{"compound": "tungsten diarsenide (WAs2)", "space_group": "C2/m", "system": "neutral W antisite on the As site (W_As) (8-fold site), As-rich case, periodic cell with 36 atoms", "method": "DFT (PBEsol)", "E_form [eV]": 2.77}
{"compound": "(10-10) IrRu2Sc3 surface", "space_group": "P-3m1", "system": "film thickness 11.7 Å", "method": "HSE06 hybrid DFT", "work function [eV]": 3.71}
{"compound": "NiB", "space_group": "Pnma", "method": "RPA@r2SCAN", "heat of formation [eV atom⁻¹]": -0.15, "observed": "NiB (Cmcm): formation enthalpy -46 kJ/mol (quoted from thermochemical reference data)"}
{"compound": "tistarite (titanium(III) oxide)", "system": "Ti-site Cu (Cu_Ti), sublattice concentration 1/16", "method": "GFN1-xTB (tight binding)", "density of states N(E) averaged over approximately EF ± 0.4 eV [states/eV per atom]": 1.434}
{"compound": "Zr5NiSb3", "space_group": "P63/mcm", "system": "Ta substituting for Zr (8-fold site), 1 in 20", "method": "r2SCAN+SOC", "density of states N(E) averaged over approximately EF ± 0.4 eV [states/eV per atom]": 0.603}
{"compound": "chalcopyrite silver gallium sulfide", "system": "Ag-site P (P_Ag), sublattice concentration 1/10", "method": "HSE06 hybrid DFT", "remark": "doubtful: it includes the strain energy of another functional's geometry", "substitutional energy [eV]": 2.92}
{"compound": "Mg2Pt4Pd2B", "space_group": "I4/mmm", "system": "(101) surface, 13.9 Å film", "method": "HSE06 hybrid DFT", "remark": "doubtful", "density of states N(E) averaged over approximately EF ± 0.2 eV [states/eV per atom]": 0.274}
{"compound": "TaVMoC2", "space_group": "R3m", "system": "(11-20) surface, 4.5 Å film", "method": "optB88-vdW", "calculated band gap [eV]": 0.00}
{"compound": "(100) Ga2HfY2 surface", "space_group": "P4/mbm", "system": "film thickness 18.2 Å", "method": "r2SCAN+SOC", "density of states N(E) averaged over approximately EF ± 0.2 eV [states/eV per atom]": 0.924}
{"compound": "In2Zn", "space_group": "Fm-3m", "method": "r2SCAN meta-GGA", "lattice constant a [Å]": 6.543}
{"compound": "Li2BrI", "space_group": "I-42d", "system": "(110) surface, 8.6 Å film", "method": "HSE06 hybrid DFT", "specific surface energy [J/m^2]": 0.14}
{"compound": "(11-20) Ga2Cu3NiHf2 surface", "space_group": "P3m1", "system": "film thickness 8.2 Å", "method": "HSE06 hybrid DFT", "calculated band gap [eV]": 0.00}
{"compound": "LiPF6", "space_group": "Fm-3m", "system": "(110) surface, 12.9 Å film", "method": "HISS", "calculated smallest valence-to-conduction band gap at the same k-point [eV]": 10.64}
{"compound": "BeCs4AsP", "space_group": "R3m", "method": "PET-OMAD-S (machine-learned potential)", "cell volume per atom [Å3/atom]": 39.8}
{"compound": "NbMo2Al8", "space_group": "C2/m", "system": "(100) surface, 9.1 Å film", "method": "r2SCAN+D3(BJ)-ATM+SOC", "work function [eV]": 3.87}
{"compound": "V2Nb2CN3", "space_group": "P3m1", "method": "r2SCAN meta-GGA", "density of states N(E) averaged over approximately EF ± 0.2 eV [states/eV per atom]": 0.392}
{"compound": "Ga2RaBr6", "space_group": "R3", "method": "rVV10", "electron effective mass m* [mₑ]": 1.17}
{"compound": "tetragonal GeP", "space_group": "I4mm", "system": "(110) surface, 10.0 Å film", "method": "HSE06 hybrid DFT", "density of states N(E) averaged over approximately EF ± 0.2 eV [states/eV per atom]": 0.303}
{"compound": "(110) Nb6Ti2Zr surface", "space_group": "C2/m", "system": "film thickness 8.3 Å", "method": "HSE06 hybrid DFT", "work function [eV]": 3.70}
{"compound": "SrHfO3", "space_group": "Pnma", "system": "In substituting for Hf, 1 in 8", "method": "DFT-LDA", "remark": "doubtful: it includes the strain energy of another functional's geometry", "substitutional energy [eV]": 8.58}
{"compound": "(0001) Co3Ti surface", "space_group": "P6_3/mmc", "system": "film thickness 14.4 Å", "method": "MEAM (force field)", "specific surface energy [J/m^2]": 2.43}
{"compound": "PdNiAuIn2", "space_group": "P3m1", "system": "(11-20) surface, 4.3 Å film", "method": "HISS", "remark": "doubtful: it includes the strain energy of another functional's geometry", "specific surface energy [J/m^2]": 1.08}
{"compound": "Sc2Si3", "space_group": "Fdd2", "system": "Sc-site Lu (Lu_Sc), sublattice concentration 1/12", "method": "DFT (PBEsol)", "substitutional energy [eV]": 0.15}
{"compound": "SrV3O7", "space_group": "Pmmn", "system": "Fe substituting for V (10-fold site), 16.7% Fe", "method": "PBEsol+U+SOC", "net spin magnetisation per cell [Bohr magnetons]": 9.001, "largest local spin magnetic moment μ_spin [Bohr magnetons]": 4.085, "largest orbital moment magnitude on any atom [Bohr magnetons]": 0.022}